First-principles data

β-brass (CuZn) / DFT-PBEsol / energy of formation -0.10 eV per atom [expt.: formation enthalpy = -23.9 kJ/mol]
InGaAl2O6 (space group Cm, monoclinic) / PBEsol+D3(BJ) (remark: doubtful: it includes the strain energy of another functional's geometry) / energy of formation -2.40 eV per atom
3R-niobium disulfide / DFT (LDA) (remark: doubtful: it includes the strain energy of another functional's geometry) / energy of formation -1.22 eV per atom [expt.: NbS2 (phase not stated): formation enthalpy = -356 kJ/mol (298.15 K)]
PbO (space group P4/nmm) / DFT-r2SCAN (remark: doubtful: it includes the strain energy of another functional's geometry) / energy of formation -1.32 eV per atom [expt.: formation enthalpy = -218.99 kJ/mol, or -1.1348 eV/atom (red, 298 K)]
V6BiSb3 (space group R3m, rhombohedral) / rev-vdW-DF2 (remark: doubtful: it includes the strain energy of another functional's geometry) / energy of formation -0.05 eV per atom
BaSrBi (space group Imm2) / DFT-PBE / energy of formation -0.77 eV per atom
CdSiCS (space group P3m1, trigonal) / RPBE+D3 (remark: doubtful: it includes the strain energy of another functional's geometry) / energy of formation 0.01 eV per atom
CrGaS2Br2 (space group Pmm2, orthorhombic), ultrathin sheet, 1 layer / rev-vdW-DF2 / energy of formation -0.80 eV per atom
K2Y2SO3 (space group Pm, monoclinic) / DFT-PBEsol / energy of formation -2.56 eV per atom
ordered Ga0.75Al0.25N (space group Pm, monoclinic) / RPBE (remark: doubtful: it includes the strain energy of another functional's geometry) / energy of formation -0.45 eV per atom
MgCdZn2Se3S (space group Cm, monoclinic) / DFT (LDA) / energy of formation -0.81 eV per atom
Hg2Zn3S4Se (space group Imm2, orthorhombic) / PET-MAD-S 1.6 (machine-learned potential) / energy of formation -0.67 eV per atom
Ga3Te2Se (space group C2/m, monoclinic) / DFT (LDA) (remark: doubtful: it includes the strain energy of another functional's geometry) / energy of formation -0.38 eV per atom
PdTa2S2Se4 (space group C2/m, monoclinic), ultrathin sheet, 1 layer / PBE+D3(BJ) / energy of formation -0.64 eV per atom
ReSTe (space group P63mc, hexagonal) / DFT (LDA) (remark: doubtful: it includes the strain energy of another functional's geometry) / energy of formation -0.15 eV per atom
B2O3 (boron trioxide) (space group R-3c, rhombohedral) / MACE-MPA-0 (machine-learned potential) (remark: doubtful: it includes the strain energy of another functional's geometry) / energy of formation -2.51 eV per atom [expt.: B2O3 (amorphous): formation enthalpy = -1245.2 kJ/mol (298 K)]